According to SG4, the neutral Ca_Y defect (site 1 of 2) in Ca2Y3S6 (#12) (33-atom supercell) has an average DOS within approximately ±0.4 eV of the Fermi level of 0.195 states/eV per atom.

According to r2SCAN, the neutral In_Au defect (4-fold site) in Ca2Au3InAl4 (#115) (30-atom supercell, referenced to the pure elements) has a formation enthalpy of 0.74 eV.

According to PBEsol, a Ru2CoNi(11-20) slab (#166) (3.9 Å thick) has an average DOS within approximately ±0.2 eV of the Fermi level of 1.689 states/eV per atom, a spin polarization around the Fermi energy of 1.27 % and a max. atomic spin moment m_s of 1.570 Bohr magnetons.

At the PBEsol level, Zn2AlNO2 (Cmc21) shows a K_0 of 158 GPa.

According to PBEsol, a Sr2CdTeO6(010) slab (#12) (5.7 Å thick) has a calculated minimum direct energy gap of 1.330 eV. As measured, bulk Sr2CdTeO6 (P21/c) has a band gap of 3.8 eV (powder, diffuse reflectance).

At the PBEsol level, the neutral V_Ti defect in BaCa2Ti2H14 (#139) (38-atom supercell, referenced to the pure elements) shows a formation enthalpy of 5.23 eV.

At the r2SCAN+D3(BJ) level, the neutral V_N defect in Ti3TaN (#221) (40-atom supercell) shows an average DOS within approximately ±0.4 eV of the Fermi level of 0.658 states/eV per atom.

According to HSE06, the neutral V_Cd defect (next to 3 S and 1 Te) in Pb2Cd2S3Te (#6) (32-atom supercell, referenced to the pure elements) (remark: doubtful: it includes the strain energy of another functional's geometry) has a formation enthalpy of 3.10 eV.

At the r2SCAN+rVV10 level, TiFe2Al5 (#139) shows a total magnetic moment per atom of 0.55 μ_B/atom.

At the WC level, a neutral O interstitial in KRhTe2 (R-3m) (28-atom cell, from the pure elements) (remark: doubtful: it includes the strain energy of another functional's geometry) shows a formation enthalpy of -2.00 eV.

At the r2SCAN+D3(BJ) level, the neutral V_Nb defect in WNbS4 (#187) (24-atom supercell, referenced to the pure elements) shows a formation enthalpy of 6.01 eV.

At the LDA level, MgHg7S2Te6 (#6) (remark: doubtful: it includes the strain energy of another functional's geometry) shows an enthalpy of formation of -0.26 eV/atom.

According to PBEsol, a MgIrZn2(100) slab (#119) (7.5 Å thick) has a work function φ of 4.07 eV.

According to r2SCAN, the Ag_Ni defect (5-fold site) in Sr2CuNi3Sb4 (#21) (substituted fraction x = 1/9) has an average DOS within approximately ±0.4 eV of the Fermi level of 0.458 states/eV per atom.

According to HSE06, a Mg2Rh(10-10) slab (#189) (19.4 Å thick) (remark: doubtful: it includes the strain energy of another functional's geometry) has a surface energy σ of 1.20 J m-2.

At the BLYP level, the (110) surface of La4YCu5 (P4/mmm) (10.0 Å film) shows an average DOS within approximately ±0.2 eV of the Fermi level of 1.077 states/eV per atom.